DFT results

Zr$_{2}$PdZn$_{3}$In$_{2}$ in P$\bar{4}$m2
functional: LDA
calculated bandgap energy: 0.0 eV

MnFe$_{2}$Si$_{3}$ in Cmmm, fixed MnFe$_{2}$Ge$_{3}$ cell
functional: MS1
density of electronic states g(E) within roughly 0.2 eV on either side of the Fermi level: 0.443 states/eV per atom
spin polarisation near the Fermi level: -27.06 %
largest on-site spin moment: 2.367 μ_B

NaSr2InI4Br2 in P1
functional: r2SCAN+D3(BJ)-ATM
mean clamped-ion dielectric constant: 3.456
mean long-wavelength refractive index: 1.859

ordered GaP$_{0.2}$As$_{0.8}$ in I$\bar{4}$m2
functional: PBEsol
bulk modulus K: 72 GPa

Sc$_{2}$AgGa$_{3}$ in P3m1, fixed Sc$_{2}$CuGa$_{3}$ cell
functional: vdW-DF2
calculated bandgap energy: 0.0 eV

NbPtCu in P-6m2
functional: PET-OMAD-S (machine-learned potential)
bulk modulus K: 208 GPa

LiZn$_{2}$ScSe$_{4}$ in I$\bar{4}$2m
functional: HSE06
calculated smallest valence-to-conduction band gap at the same k-point: 3.240 eV

zinc blende beryllium selenide, (111) biaxial strain, ε$_{∥}$ = +2.4%, ε$_{⊥}$ = 0
functional: r2SCAN
ΔE vs. the undeformed cell: 11.92 meV atom⁻¹
mean in-plane stress σ$_{∥}$ (positive = tensile): 4.456 GPa

boron monoselenide (BSe) in P6$_{3}$mc
functional: RPA@r2SCAN
relative total energy (R$\bar{3}$m phase taken as zero): 964.5 meV atom⁻¹

rock-salt TaC in Fm-3m, +4.5% uniaxial strain along [110]
functional: PBEsol
density of electronic states g(E) within roughly 0.2 eV on either side of the Fermi level: 0.318 states/eV per atom
average Fermi velocity: 9.288 10⁵ m/s
intraband plasma frequency ω$_{p}$ (isotropic average): 8.164 eV
directionally averaged resistivity–mean free path product: 7.019 10⁻¹⁶ Ω m²
σ (uniaxial, tension positive): 20.31 GPa
measured: unstrained TaC (Fm-3m): plasma energy = 7.9 eV (fit to optical phase data)

ordered InSe$_{0.5}$S$_{0.5}$ in R3m, fixed Y$_{2}$SeS cell
functional: HSE06
density of electronic states g(E) within roughly 0.2 eV on either side of the Fermi level: 0.068 states/eV per atom

LaRu$_{2}$Si$_{2}$N in I4/mmm, +1.5% [110] uniaxial strain
functional: r2SCAN+SOC
density of electronic states g(E) within roughly 0.2 eV on either side of the Fermi level: 0.220 states/eV per atom
ΔE vs. the undeformed cell: 2.052 meV atom⁻¹
σ (uniaxial, tension positive): 2.809 GPa